DFT results

CdZn2S2Te (Imm2)
functional: MACE-MPA-0 (machine-learned potential)
remark: without LO-TO splitting
highest-frequency Γ mode without LO–TO splitting: 269 cm^-1

PdCuNiSn (F-43m)
functional: PET-OMat-S (machine-learned potential)
remark: without LO-TO splitting
highest-frequency Γ mode without LO–TO splitting: 192 cm^-1

In2HfGeO7 (Cm)
functional: PET-OMat-S (machine-learned potential)
remark: without LO-TO splitting
highest-frequency Γ mode without LO–TO splitting: 918 cm^-1

α-Bi2Se3
functional: PET-OMat-S+D3(BJ) (machine-learned potential)
remark: without LO-TO splitting
highest-frequency Γ mode without LO–TO splitting: 177 cm^-1
measured: highest zone-centre phonon 178.2 cm⁻¹ (rhombohedral tetradymite, single crystal, 10 K, Raman scattering)

Ca3HfZr2O9 (Cmmm)
functional: SevenNet-l3i5 (machine-learned potential)
remark: without LO-TO splitting
highest-frequency Γ mode without LO–TO splitting: 817 cm^-1

Mg2PtZn (P4/mmm)
functional: SevenNet-l3i5 (machine-learned potential)
remark: doubtful: it relaxed to a cell whose proportions differ from the given one's by over 8%; without LO-TO splitting
highest-frequency Γ mode without LO–TO splitting: 320 cm^-1

HfGeO4 (Cmmm), lattice parameters set to TiGeO4 values
functional: SevenNet-0 (machine-learned potential)
remark: without LO-TO splitting
highest-frequency Γ mode without LO–TO splitting: 880 cm^-1

B2Al2N3P (Pm)
functional: MACE-MPA-0 (machine-learned potential)
remark: without LO-TO splitting
highest-frequency Γ mode without LO–TO splitting: 683 cm^-1